Simulation summary

When TiNBr [R-3m] (+1.5% biaxial strain in the (0001) plane) is calculated with LDA, the cell volume per atom is 15.7 Å^3/atom. In experiments on unstrained TiNBr (Pmmn), the volume is 18.26 Å³/atom (diffraction).
When Cu4ZrIn [#216] is calculated with mBEEF, the ΔEf is -0.19 eV/atom.
We ran PET-OMat-S (machine-learned potential) on double perovskite strontium aluminum tantalate and found that its cell volume per atom is 12.1 Å^3/atom.
When LaMnIn5 [P4/mmm] is calculated with PBEsol, the calculated bandgap energy is 0.00 eV.
We ran r²SCAN50 on C18H14O2Se2 [#2] and found that its calculated bandgap energy is 3.69 eV.
We ran HSE06 on Mg2ScSbO6 [R3] and found that its ΔEf is -2.65 eV/atom.
We ran r²SCAN on Sn2Fe5Si [#65] (-1.5% uniaxial strain along [010]) (remark: not the ground state; doubtful: it relaxed to a cell whose proportions differ from the given one's by over 8%) and found that its net magnetization is 1.21 μ_B/atom.
When indium disilicate [#227] is calculated with GAM, the effective mass of electrons is 0.27 mₑ.